Calculated properties

DFT-PBE run on L12 Cu₃Pt finished: a = 3.729 Å [experiment: a = 3.68 Å (cP4)]
PBE+D3 run on B-type O₃Sm₂ finished: a = 14.241 Å, b-axis length = 3.612 Å, cell parameter along the c axis = 8.856 Å, β angle = 100.02 deg [experiment: a = 14.16, b = 3.621, c = 8.84 Å (powder X-ray diffraction, on the paper's own axes)]
HSE06+D3 run on monoclinic Bi₄Pb₇Se₁₃ (C2/m, No. 12) finished: a = 13.880 Å, b-axis length = 4.172 Å, cell parameter along the c axis = 23.245 Å, β angle = 96.80 deg [experiment: a = 13.991, b = 4.262, c = 23.432 Å (300 K, on the paper's own axes)]
DFT-HSE06 run on spinel HgIn₂S₄ finished: a = 10.926 Å [experiment: a = 10.812 Å]
LAK run on Cs2NaBiCl6 (Fm-3m) finished: a = 10.827 Å [experiment: a = 10.843 Å (298 K, diffraction)]
DFT-PBE run on P-phase NaNbO₃ (Pbcm, No. 57) finished: a = 5.569 Å, b-axis length = 5.646 Å, cell parameter along the c axis = 15.599 Å [experiment: a = 5.506, b = 5.566, c = 15.52 Å (diffraction, on the paper's own axes)]
DFT-PBE run on rhombohedral AlLaO₃ finished: a = 5.413 Å, cell parameter along the c axis = 13.194 Å [experiment: a = 3.791 Å (perovskite, 298 K, pseudo-cubic)]
rVV10 run on KY(TeO3)2 (Pnma) finished: a = 13.540 Å, b-axis length = 6.095 Å, cell parameter along the c axis = 8.484 Å [experiment: a = 13.563, b = 5.991, c = 8.56 Å (298 K, diffraction, on the paper's own axes)]
rVV10 run on Ca(OH)2 (P-3m1) finished: a = 3.597 Å, cell parameter along the c axis = 4.800 Å [experiment: a = 3.593, c = 4.909 Å (portlandite (CdI2 type), 299 K, X-ray diffraction)]
r2SCAN0 run on α-ILiO₃ finished: a = 5.449 Å, cell parameter along the c axis = 5.092 Å [experiment: a = 5.481, c = 5.171 Å (α, single crystal)]
DFT-PBEsol run on A15 AlMo₃ finished: a = 4.922 Å [experiment: a = 4.95 Å (A15)]
revTPSS run on D024 HfPd₃ (P6₃/mmc, No. 194) finished: a = 5.587 Å, cell parameter along the c axis = 9.159 Å [experiment: a = 5.593, c = 9.193 Å (D0_24)]